First-principles data

r²SCAN+rVV10 run on BaInAs [Pnma, #62] finished: ⟨V_Bader⟩(Ba) = 28.8 Å³, ⟨V_Bader⟩(In) = 28.4 Å³, ⟨V_Bader⟩(As) = 37.7 Å³
r²SCAN+rVV10 run on YPu2I6 [C2/m, #12] finished: PDOS(EF) of yttrium 4d orbitals per eV per atom of Y = 1.18, PDOS(EF) of plutonium 6d orbitals per eV per atom of Pu = 0.27, PDOS(EF) of plutonium 5f orbitals per eV per atom of Pu = 2.07, PDOS(EF) of iodine 5p orbitals per eV per atom of I = 0.042
r²SCAN+rVV10 run on BiCdInS4 [Imma] finished: E_f = -0.65 eV atom⁻¹
r²SCAN run on Sc4ZrPt5 [P4/mmm, #123] finished: ⟨V_Bader⟩(Sc) = 10.1 Å³, ⟨V_Bader⟩(Zr) = 13.3 Å³, ⟨V_Bader⟩(Pt) = 25.1 Å³
r²SCAN run on Ti2BiS [R3m, #160] finished: ρλ along the worst axis = 14.8 ×10⁻¹⁶ Ω m²
r²SCAN run on SrCrNiAs2 [I-4m2, #119] finished: fractional change in magnetic moment per fractional change in volume = 1.07, bulk modulus (K) = 66.7 GPa
r²SCAN+rVV10 run on C12H9N3O2S [P-1, #2] finished: per-atom electron population of the occupied N(2p) states = 3.4, N 2p-band center vs. VBM (occupied states) = -5.44 eV, per-atom electron population of the occupied S(3p) states = 4.3, S 3p-band center vs. VBM (occupied states) = -1.67 eV
r²SCAN run on Sc2RuRh [Fm-3m] finished: minimum Sc–Rh interatomic distance = 2.77 Å, minimum Sc–Ru interatomic distance = 2.77 Å
r²SCAN+U+rVV10 run on Li2SnVBr6 [R3, #146] finished: valence-band separation Ev1 − Ev2 within the VBM spin channel = 0.02 eV
r²SCAN run on La5Si2B8 [P4/mbm, #127] finished: distance between nearest boron atoms = 1.81 Å, distance between nearest silicon atoms = 2.32 Å, minimum La–B interatomic distance = 2.81 Å, minimum La–Si interatomic distance = 3.03 Å
r²SCAN run on BaNiZn2Ga [P4/mmm, #123] finished: Ni quadrupolar coupling magnitude = 5.92 MHz, max. NQR freq. (Ni) = 2.96 MHz, Vzz at the Zn nucleus = -11.3 ×10²¹ V/m², EFG asymmetry parameter η at the Zn site = 0.02, Zn quadrupolar coupling magnitude = 33.4 MHz, max. NQR freq. (Zn) = 10.0 MHz
r²SCAN run on LuAg2 [I4/mmm, #139] finished: optical dielectric constant (real part, 633 nm) = 0.47, dielectric loss factor ε″ at 633 nm wavelength = 13
r²SCAN+U run on graftonite-type manganous phosphate finished: hull distance = 0.0 meV atom⁻¹, density = 3.76 g/cm3; vs experiment: Mn3(PO4)2 (phase not stated): density 3.798 g/cm³ (X-ray cell)
r²SCAN run on NiAgBi2 [P-3m1, #164] finished: atomic volume = 22.6 A^3/atom
r²SCAN run on Sc2AuSi2 [C2/m, #12] finished: avg. Im ε_inter for λ from 800 to 2500 nm = 28
r²SCAN run on Pt4Cu3Ga [I4/mmm, #139] finished: per-atom electron population of the occupied Ga(4p) states = 2.3, EF-referenced center of mass of the occupied Ga 4p partial DOS = -4.82 eV
r²SCAN run on HfAgZn [P4/nmm, #129] finished: absorption cross section per unit volume of a small sphere in water from 400 to 700 nm = 14 μm²/μm³, absorption cross section per unit volume of a small sphere in water from 700 to 1350 nm = 4.5 μm²/μm³
r²SCAN run on Rh2InSi2 [I4/mmm] finished: optical dielectric constant (real part, 633 nm) = 4.0, dielectric loss factor ε″ at 633 nm wavelength = 11
r²SCAN+rVV10 run on C14H14O3S [P-1, #2] finished: hull distance = 191 meV atom⁻¹, cohesive energy per atom = 4.95 eV atom⁻¹, density = 1.49 g/cm3
r²SCAN+rVV10 run on C22H36N4O12 [P-1] finished: atomic volume = 8.4 A^3/atom
r²SCAN run on RhSi2 [Cmce, #64] finished: per-atom electron population of the occupied Rh(4d) states = 8.4, EF-referenced center of mass of the occupied Rh 4d partial DOS = -3.78 eV, per-atom electron population of the occupied Si(3p) states = 2.6, EF-referenced center of mass of the occupied Si 3p partial DOS = -4.30 eV
r²SCAN run on Ca7Mg3 [C2/m] finished: PDOS(EF) of calcium 3d orbitals per eV per atom of Ca = 1.05
r²SCAN run on YMg5Ir [Cmcm, #63] finished: ⟨V_Bader⟩(Y) = 17.8 Å³, ⟨V_Bader⟩(Mg) = 16.6 Å³, ⟨V_Bader⟩(Ir) = 51.3 Å³
r²SCAN run on Cu6AgZn12 [R-3] finished: ⟨V_Bader⟩(Cu) = 13.0 Å³, ⟨V_Bader⟩(Ag) = 17.1 Å³, ⟨V_Bader⟩(Zn) = 12.9 Å³
r²SCAN+SOC run on hexagonal lanthanum(III) chloride finished: r2SCAN Eg w/ SOC = 4.35 eV; vs experiment: band gap 7.0 eV
r²SCAN shifted to the HSE06 gap run on NaHoS2 [R-3m, #166] finished: static refractive index n(0) = 2.20, electronic contribution to the dielectric constant = 4.85, 589 nm refractive index = 2.30, long-wavelength refractive-index anisotropy = 0.111, refractive-index anisotropy at 589 nm = 0.136, Abbe number = 17
r²SCAN run on KYP4O12 [P21] finished: E_f = -2.66 eV atom⁻¹
r²SCAN+rVV10 run on Rb3Ca2I2Cl5 [I4/mmm, #139] finished: energy offset between the first and second valence bands = 0.00 eV
r²SCAN+rVV10 run on Y4SnBi3 [Pm-3m, #221] finished: minimum Y–Bi interatomic distance = 3.13 Å, minimum Y–Sn interatomic distance = 3.13 Å
r²SCAN+rVV10 run on indium(I) chloride [Cmcm, #63] finished: in-plane me* = 0.37 m_0, m*_DOS (electrons) = 0.64 m_0, effective density of states for electrons at room temperature = 1.3e+19 cm^-3, spacing of the two lowest CBs = 1.11 eV, mh* = 0.36 m_0, in-plane mh* = 0.26 m_0
r²SCAN run on CaY3Pt8 [P3m1, #156] (remark: metallic, and in good metals electrons carry most of the heat) finished: bulk-to-shear modulus ratio = 3.31, longitudinal sound velocity = 4.13 km s⁻¹, transverse elastic wave velocity vt = 1.92 km s⁻¹, average speed of sound = 2.16 km s⁻¹, characteristic Debye temperature Θ = 242 K, lower limit of lattice thermal conductivity = 0.63 W m-1 K-1
r²SCAN+U run on Sr2LaWO6 [P-1, #2] finished: valence-band separation Ev1 − Ev2 within the VBM spin channel = 0.02 eV